First-principles data

SrCaCo2O4 in P4/mmm, 2 + 2 superlattice by DFT (PBE) -> magnetic moment 0.52 μB per atom
V₂SSeTe₂ in P3m1 by DFT (PBE) -> magnetic moment 0.27 μB per atom
NiMnY₂O₆ in P6̄m2, m/n superlattice, m = 1, n = 1 by DFT (r2SCAN) -> magnetic moment 0.39 μB per atom; vs experiment: NiMnY2O6 (P21/c): saturation moment per atom = 0.485 μB (polycrystal, magnetisation at 5 K and 5 T)
Pt₃Co₃Fe₂ in P4̄m2 by DFT (PBEsol) -> magnetic moment 1.53 μB per atom
SnVSe₂S₂ in P3m1, m/n superlattice, m = 2, n = 2 by DFT (PBE) -> magnetic moment 0.18 μB per atom
VS2, sheet, two layers, turned 180°, S over V by DFT-LDA -> magnetic moment 0.00 μB per atom
Sn₂CoCuMn₂ in P6̄m2 by DFT (PBE) -> magnetic moment 1.19 μB per atom
FeMnC₂O₆ in R3̄, m/n superlattice, m = 1, n = 1 by WC (remark: not the ground state) -> magnetic moment 0.90 μB per atom